compound, space group, system, theory, remark, result, experiment
CaV2O6, "C2/m, #12", "(0 1 0) facet, 7.3 Å thick layer", PBE, -, surface energy 0.40 J/m2, -
L10 AgAu, P4/mmm, -, RPBE, -, volume 18.9 Å³/atom, -
ZrTaIr2Si2, "Pmn21, #31", "(1 0 0) facet, 7.8 Å thick layer", PW91, doubtful: it includes the strain energy of another functional's geometry, surface energy 2.55 J/m2, -
CsTlP2S6, "Imm2, #44", -, PBEsol, -, lowest optical phonon at the zone centre (negative if imaginary) 23.17 cm⁻¹; mean electronic relative permittivity 5.024; long-wavelength refractive index (mean over directions) 2.241, -
diamond-cubic Ge, "Fd-3m, #227", "(3 1 1) facet, hydrogen-terminated film, 8.7 Å thick", r2SCAN, -, ionization potential 4.97 eV, -
Fe2Co3, "I4/mmm, #139", "(0 0 1) facet, 7.1 Å thick layer", PBEsol, doubtful: it includes the strain energy of another functional's geometry, surface energy 2.78 J/m2, -
KLaHf2O6, "I-42m, #121", "(1 0 0) facet, 11.4 Å thick layer", HSE06@PBE, -, calculated smallest direct gap 5.539 eV, -
rock-salt MnO, -, "(0 0 1) facet, 4.3 Å thick layer", vdW-DF-C09, not the ground state; doubtful: it includes the strain energy of another functional's geometry, surface energy 0.98 J/m2, -
Sn2PbS3, "P-3m1, #164", "(10-10) facet, 10.8 Å thick layer", PBE, -, electron affinity 4.21 eV, -
Ag2Ta8O21, "C2/m, #12", "neutral vacancy on the O sublattice (site 6 of 8), 31-atom supercell", r2SCAN, -, net spin moment of the cell 2.001 μB; largest spin moment on one atom 0.667 μB, -
GaAlSb2, Cm, "(010) surface, 11.0 Å film", MACE-MPA-0 (machine-learned potential), -, surface energy 0.25 J/m2, -
ordered K0.5Na0.5H, "P4/mmm, #123", -, PBE+D3(BJ), -, calculated widest gap near the Fermi level 2.506 eV; calculated gap between filled and empty levels 2.506 eV, -
CuInAl, "Fmmm, #69", "(1 1 0) facet, 4.4 Å thick layer", PBE, -, density of states within about 0.2 eV of the Fermi level 0.458 states/eV per atom, -
FeSi, -, "film, in (001) orientation,, thickness of about 9 Å, with substitution of the outermost Fe by Ru", PBEsol, -, mean distance to the nearest neighbour 2.292 Å; height between the outermost atoms 7.673 Å; distance from a replaced site to the nearest atom of the rest of the film 2.354 Å, -
ordered Na2S0.5Se0.5, "P4/mmm, #123", "(1 0 1) facet, 7.7 Å thick layer", LAK, -, ionization potential 4.26 eV, -
CdSnS2, "R3m, #160", "two-dimensional crystal, 2 ML", PBE0@PBE, -, calculated smallest direct gap 2.201 eV, -
9R-ZnS, -, "neutral interstitial O atom, supercell of 24 atoms, under sulfur-rich conditions", SevenNet-0 (machine-learned potential), -, formation energy 0.21 eV, -
ferruccite (NaBF4), -, "(0 0 1) facet, 13.8 Å thick layer", SevenNet-l3i5 (machine-learned potential), -, surface energy 0.16 J/m2, -
HfSn2S5Se, Cm, "sheet, 2 layers", PBE+D3(BJ), -, ionization potential 6.14 eV, -
HfZrTi2O8, "P1, #1", -, PBEsol, -, mean distance from Hf to its 7 nearest neighbours 2.134 Å, -
KFeCl3, "Pnma, #62", -, PBEsol, -, volume 22.3 Å³/atom, volume = 23.70 Å³/atom (diffraction)
Al, "Fm-3m, #225", "neutral interstitial O atom, supercell size: 27 atoms, reference: pure elements", SevenNet-0 (machine-learned potential), -, formation energy -3.46 eV, -
Ge2BiSbTe5, "R3m, #160", "neutral vacancy on the Ge sublattice (site 2 of 2), 36-atom supercell", r2SCAN+rVV10, -, mean outward shift of the defect site's first shell of neighbours 0.055 Å; largest shift of a host atom 0.340 Å, -
GaSnTe2, "P4/mmm, #123", "(1 1 0) facet, 12.2 Å thick layer", r2SCAN, -, work function 4.59 eV, -
MgIn2TiN4, "P-6m2, #187", -, PBEsol, -, elastic constant C13 92.35 GPa; elastic constant C33 192.7 GPa; elastic constant C44 82.94 GPa; Poisson's ratio (Hill average) 0.351; longitudinal speed of sound in a polycrystal 6.236 km/s; transverse speed of sound in a polycrystal 2.988 km/s, -
TiNbRu2, "P4/mmm, #123", "(1 1 0) facet, 8.6 Å thick layer", r2SCAN, -, work function 4.53 eV, -
cubic BaSnO3, "Pm-3m, #221", "In incorporated on the Ba sublattice, substitution level 1/8", PBEsol, doubtful, net spin moment of the cell 0.481 μB; largest spin moment on one atom 0.187 μB, -
ordered Si0.5Ge0.5, "Imm2, #44", "N incorporated on the Ge sublattice, 1-in-16 doping, with -1% equibiaxial strain parallel to (001), a {100} plane of the underlying tetragonal lattice", PBEsol, -, substitution energy 0.21 eV, -
BaIn2Al2, "Imm2, #44", "(0 1 0) facet, 9.5 Å thick layer", PET-OMAD-S (machine-learned potential), -, surface energy 0.63 J/m2, -
Ba8Bi2AsP, "Amm2, #38", -, PBE, -, formation energy -0.78 eV/atom, -
rh-In2O3, -, "(10-11) facet, 9.2 Å thick layer", PBE, -, electron affinity 5.71 eV, In2O3 (Ia-3): electron affinity = 4.5 eV
Fe4Co, C2/m, "(100) surface, 10.4 Å film", r2SCAN, doubtful, work function 4.55 eV, -